Simulation summary

formula	symmetry	case	method	remark	magnetic moment per atom [μB per atom]	observed
Fe3Ni7	C2/m	+4.5% biaxial strain in the (001) plane, other dimensions held	hybrid DFT (HSE06)	-	1.57	unstrained Fe0.3Ni0.7 (alloy, Fm-3m): saturation moment per atom 1.26 μB (magnetisation)
Fe4Pt2Au3	Imm2	-	DFT (r2SCAN)	-	1.47	-
Ti5Co4Ag	P4/mmm	-	MS0	doubtful	0.48	-
Ba2FeTaO6	P4/mmm	+0.8% biaxial strain in the (001) plane	DFT (LDA)	not the ground state	0.40	-
RuNiSi	P4/nmm	on the lattice of PtNiSi	WC	-	0.28	-
PbMoF6	I4/m	-	OFR2	-	0.25	-
BiNiO3	Imma	-	DFT-PBEsol	-	0.08	-
Ti3CoS6	R3	R3 order with 55% unlike pairs	DFT (r2SCAN)	-	0.21	Ti3CoS6 (phase not stated): saturation moment per atom 0.05 μB (saturation moment, per intercalated metal atom)